formula	space group	case	method	remark	result	measured
Pb3SnSe4(010) surface	C2/m, #12	8.6 Å slab	LDA	doubtful: it includes the strain energy of another functional's geometry	specific surface energy 0.44 J m⁻²	-
PtSbSe(010) surface	Pmn2_1, #31	5.2 Å slab	r2SCAN+SOC	doubtful: it includes the strain energy of another functional's geometry	specific surface energy 1.30 J m⁻²	-
MnCo10Ni	Pmm2, #25	-	HSE06	doubtful	atomic volume 12.2 A^3/atom	-
FeCoNi	P4/mmm, #123	-	MACE-MPA-0 (machine-learned potential)	-	polycrystalline shear modulus in the Voigt-Reuss-Hill approximation 78.31 GPa; isotropic Young's modulus in the Voigt–Reuss–Hill (VRH) scheme 204.9 GPa; elastic modulus C11 317.0 GPa; elastic modulus C12 71.40 GPa; elastic modulus C13 144.6 GPa; elastic modulus C33 251.0 GPa	FeCoNi (alloy, Fm-3m): shear modulus 65 GPa (isotropic average from single-crystal sound velocities), Young's modulus 174 GPa (isotropic average from single-crystal sound velocities)
VRuIrGa	F-43m, #216	-	BEEF-vdW	-	D(E) averaged from about 0.2 eV below to about 0.2 eV above EF 0.933 states/eV per atom; Fermi velocity averaged over the Fermi surface 1.528 10⁵ m/s; spin polarization ratio near the Fermi energy 84.43 %; maximum local spin moment 0.956 Bohr magnetons	-
chalcopyrite BeGeN2	-	-	HSE06	-	calculated band-gap energy 4.46 eV	BeGeN2 (Pmc21): band gap 4.9 eV (powder, diffuse reflectance)
Mo2Ru5(10-11) surface	R-3m, #166	9.3 Å slab	PET-OMat-S (machine-learned potential)	-	specific surface energy 2.57 J m⁻²	-
Sr2ScRuO6	C2/m, #12	neutral Sr vacancy, 30-site supercell	PBEsol	not the ground state; doubtful: the moment doesn't fit the electron count, so bands are partly filled on this k-mesh	D(E) averaged from about 0.4 eV below to about 0.4 eV above EF 0.371 states/eV per atom; spin polarization ratio near the Fermi energy 15.63 %; total spin moment per cell 2.16 Bohr magnetons; maximum local spin moment 1.047 Bohr magnetons	-
Sc2Ti2BiSb	I4mm, #107	neutral antisite Sb on the Ti sublattice, relative to the pure elements, supercell of 30 atoms	r2SCAN	-	defect formation enthalpy ΔHf 0.69 eV	-
Sr3Ca3Zn4Ga2	P3m1, #156	-	r2SCAN	-	D(E) averaged from about 0.4 eV below to about 0.4 eV above EF 0.581 states/eV per atom; mixing enthalpy with respect to P-3m1 Ca3Zn2Ga and P-3m1 Sr3Zn2Ga 13.71 meV per atom	-
LiBaBiI5Cl	P1, #1	-	SevenNet-l3i5 (machine-learned potential)	-	transverse elastic wave velocity in the polycrystal 1.080 km s⁻¹; θD^el 102.7 K	-
Ca2PdCuP2	P-6m2, #187	neutral O interstitial defect, relative to the pure elements, supercell of 24 atoms	r2SCAN	-	defect formation enthalpy ΔHf -2.81 eV	-
YAgAl	P-62m	-	HSE06	-	D(E) averaged from about 0.2 eV below to about 0.2 eV above EF 0.491 states/eV per atom	-
ScNiSn(110) surface	F-43m, #216	4.3 Å slab	PBEsol	-	specific surface energy 1.45 J m⁻²	-
LaMn2Al2C	P4/mmm, #123	-	PBEsol	-	D(E) averaged from about 0.4 eV below to about 0.4 eV above EF 0.593 states/eV per atom; spin polarization ratio near the Fermi energy -16.33 %; maximum local spin moment 0.886 Bohr magnetons	-
Sb6Se2Te7	P1, #1	Bi replacing Sb (site 6 of 6), site fraction 1/12	r2SCAN+D3(BJ)	doubtful: it includes the strain energy of another functional's geometry	energy of substitution -0.34 eV	-